Simulation summary

compound; symmetry; method; volume per atom [Å^3/atom]; measured
NiPd3Si3Ge; Pm; DFT-PBEsol; 14.2; -
Zn2CaRb2Se4; C2/m; DFT (LDA); 26.1; -
Cd5ZnBa5; Amm2; PET-OMat-S (machine-learned potential); 36.6; -
Ta5Mo2; I4/mmm; EAM (force field); 17.3; -
Sn2AuSr; Cmcm; DFT-PBEsol; 26.9; -
Ni3Ta; R-3m; r²SCAN+rVV10; 11.9; Ni3Ta (Pmmn): volume = 12.22 Å³/atom (diffraction)
Mo2NbC3; P-62c; hybrid DFT (HSE06); 10.5; -
IrFeMn2; Fm-3m; MACE-MPA-0 (machine-learned potential); 13.0; -